First-principles data

Within rSCAN, Sr₂ZrSnO₆ [I4/m, no. 87] ((001) in-plane biaxial strain of +0.75%) is found to have a calculated band gap of 4.65 eV.
Within PET-OMat-S (machine-learned potential), Co₃Ni₃Sn₄S₄ [Cm, no. 8] ((001) in-plane biaxial strain of +0.8%) is found to have a volume of 16.3 Å³ per atom.
NiNbS4 [P-6m2] (-1.2% biaxial strain in the (0001) plane) was studied in DFT-PBE, where its calculated band gap equals 0.00 eV.
BAlP₂ [P3m1, no. 156] was studied in DFT-PBE, where its volume equals 16.2 Å³ per atom.
Within DFT (LDA), Pd2CoNi [P3m1] is found to have a net magnetic moment of 0.78 μB per atom.
Within PET-OMAD-S (machine-learned potential), HfMoC [P3m1, no. 156] is found to have a shear modulus (Hill average) of 76.57 GPa, a Young's modulus (Hill average) of 204.2 GPa, an elastic constant C11 of 375.0 GPa, an elastic constant C12 of 108.2 GPa, an elastic constant C13 of 124.8 GPa and an elastic constant C33 of 371.0 GPa.
Within PET-OMat-S+D3(BJ) (machine-learned potential), Cs4CdAsP [R3m] is found to have a formation energy of -0.36 eV per atom.
Within PBE+U, Sr₅NiSn₃O₁₂ [P31m, no. 157] is found to have a volume of 14.8 Å³ per atom.
InPS₄ [I4̄, no. 82] was studied in PBE0@PBE, where its calculated smallest direct gap equals 4.361 eV. In the lab, it shows a band gap of 3.44 eV.
Al2GaNAs2 [P3m1] was studied in PET-OMat-S (machine-learned potential), where its bulk modulus equals 75 GPa.
Within GFN1-xTB (tight binding), Ge5C3 [P-43m] is found to have a bulk modulus of 121 GPa.
pyrochlore Y2Hf2O7 [Fd-3m] (+2% uniaxial strain along [001], other dimensions held) was studied in DFT-r2SCAN, where its energy relative to the unstrained cell equals 5.187 meV/atom and its uniaxial stress, positive in tension equals 6.602 GPa.
MgCdWGeO6 [R3] was studied in mBJ, where its hole mass (harmonic mean over directions) equals 1.812 m_e.
Hf₃Si₃N₈ [P6̄, no. 174] (keeping the Ge₃Si₃N₈ lattice) was studied in DFT-PBEsol, where its hole mass (harmonic mean over directions) equals 0.707 m_e.
2H-tin disulfide [P3̄m1, no. 164] (uniaxially strained by +1% along [11̄00], zero transverse strain) was studied in PBE+D3(BJ), where its energy relative to the unstrained cell equals 0.800 meV/atom and its uniaxial stress, positive in tension equals 1.225 GPa.
Within DFT-PBE, ordered Sc₀.₇₅Al₀.₂₅N [R3̄m, no. 166] ((101̄0) in-plane biaxial strain of -0.75%) is found to have an energy relative to the unstrained cell of 1.809 meV/atom and a mean in-plane stress, positive in tension of -3.608 GPa.
β-beryllium was studied in DFT-PBEsol, where its density equals 1.927 g/cm³, its mean distance to the nearest neighbour equals 2.161 Å, its lattice constant a equals 2.495 Å and its shortest distance from Be to another atom equals 2.161 Å. Experimentally, it has a density of 1.806 g/cm³ (bcc, 1523 K) and a = 2.551 Å (β, bcc, high-temperature phase).
Within DFT-PBE, CoRh [P6̄m2, no. 187] (keeping the CoFe lattice) is found to have a mean distance to the nearest neighbour of 2.417 Å and a mean distance from the Rh site to its 12 nearest neighbours of 2.436 Å.
ordered Hg₀.₆Zn₀.₂Cd₀.₂Se₀.₂Te₀.₈ [Cm, no. 8] (under biaxial strain of +2.4% in the (010) plane, other dimensions fixed) was studied in DFT-PBE, where its energy relative to the unstrained cell equals 9.588 meV/atom and its mean in-plane stress, positive in tension equals 1.854 GPa.
Within r2SCAN+rVV10, zinc blende lead sulfide is found to have a volume of 35.5 Å³ per atom. In experiments on PbS (Fm-3m), the volume is 25.98 Å³/atom (200 K, diffraction).
A 2D sheet of InSbSeTe₂ (keeping the BiSbSeTe₂ lattice) was studied in DFT-r2SCAN (remark: doubtful), where its ionization potential equals 5.16 eV.
ordered W₀.₅Mo₀.₅SSe [Pm, no. 6] was studied in GFN1-xTB (tight binding), where its calculated smallest direct gap equals 1.639 eV. When W0.5Mo0.5SSe (alloy, P63/mmc) is measured, the optical gap is 1.74 eV (nanostructure, UV-Vis absorbance).
Within SCAN, TiTa [P-6m2] is found to have a density of states within about 0.2 eV of the Fermi level of 1.325 states/eV per atom and a mean Fermi velocity of 3.529 10⁵ m/s.
HfTiCoSi₂ [I4̄m2, no. 119] was studied in PET-OMat-S (machine-learned potential), where its elastic constant C44 equals 48.14 GPa, its Poisson's ratio (Hill average) equals 0.357, its longitudinal speed of sound in a polycrystal equals 5.478 km/s, its transverse speed of sound in a polycrystal equals 2.580 km/s and its elastic Debye temperature equals 349.8 K.